DFT results

| formula | space group | system | measured | method | remark | result |
|---|---|---|---|---|---|---|
| CaAg2Ge2 | I4/mmm | +3% biaxial strain in the (001) plane | unstrained CaAg2Ge2 (I4/mmm): volume 20.49 Å³/atom (diffraction) | PBEsol | - | volume per atom 20.4 Å^3/atom |
| tetragonal Cu₂PtSc₂ | I4/mmm, no. 139 | - | - | PET-MAD-S 1.6 (machine-learned potential) | - | C44 52.68 GPa; Poisson's ratio (Hill) 0.324; v_L (polycrystal) 4.505 km s⁻¹; transverse acoustic velocity v_T in polycrystalline form 2.301 km s⁻¹; elastic Debye temperature θ_D 304.8 K |
| tetragonal Cu₅InZn₄ | P4/mmm, no. 123 | +1.6% [110] uniaxial strain | - | r2SCAN-L | - | DOS within ~0.2 eV of E_F 0.233 states/eV per atom |
| rhombohedral Al₇Cd₂Y₃ | R-3m, no. 166 | - | - | LDA | - | DOS within ~0.4 eV of E_F 0.373 states/eV per atom |
| monoclinic CuMoO₄ | C2/c, no. 15 | - | - | rVV10 | - | DOS within ~0.4 eV of E_F 0.375 states/eV per atom; spin polarisation of the electronic states near the Fermi level -33.37 %; Hill-averaged shear modulus G_H 21.80 GPa; VRH Young's modulus 58.80 GPa; largest atomic spin magnetic moment 0.557 μ_B; Poisson's ratio (Hill) 0.349 |
| rhombohedral Cl₆KTc | R-3m, no. 166 | - | - | PET-MAD-S 1.6 (machine-learned potential) | - | E_f -1.13 eV atom⁻¹ |
| monoclinic Nb₁₀W | C2/m, no. 12 | - | - | PBEsol | without LO-TO splitting | ω_max(Γ) 221 cm-1 |
| CsHg2AlTe4 | I222 | - | - | PBEsol+D3(BJ) | doubtful: it relaxed to a cell whose proportions differ from the given one's by over 8% | E_f -0.39 eV atom⁻¹ |
| rhombohedral CdF₆Ni | R-3, no. 148 | -1% [0001] uniaxial strain | - | MN12-SX | - | computed energy gap 4.36 eV |
| cubic Au₃PS₄ | P-43m, no. 215 | - | - | GAM | without LO-TO splitting | ω_max(Γ) 470 cm-1 |
| monoclinic HfMoN₆Zr₄ | Pm, no. 6 | - | - | HSE06 | - | volume per atom 11.5 Å^3/atom |
| cubic CrIr₃ | Pm-3m, no. 221 | - | - | BLYP | - | DOS within ~0.2 eV of E_F 0.741 states/eV per atom; average v_F 5.660 10⁵ m/s; spin polarisation of the electronic states near the Fermi level 40.36 %; largest atomic spin magnetic moment 1.786 μ_B |
| orthorhombic CaIn₈Rh₂Sr | Pmm2, no. 25 | - | - | r2SCAN | - | E_f -0.53 eV atom⁻¹ |
| Ga4SnSb2Te | Fmm2 | +2.4% biaxial strain in the (001) plane | - | r2SCAN | - | maximum distance from Sn to its first-shell neighbors 2.630 angstrom; relative change in the (001) interplanar spacing -2.083 % |
| tetragonal C₂Y | - | +2% [110] uniaxial strain | - | PBEsol+SOC | - | DOS within ~0.2 eV of E_F 0.250 states/eV per atom; average v_F 9.385 10⁵ m/s; E(ε) − E(0) 3.372 meV atom⁻¹; uniaxial stress (tension positive) 3.968 GPa |
| rhombohedral O₆ScY₃ | R-3, no. 148 | at 4 GPa | - | HSE06 | - | computed minimum direct band gap 6.350 eV |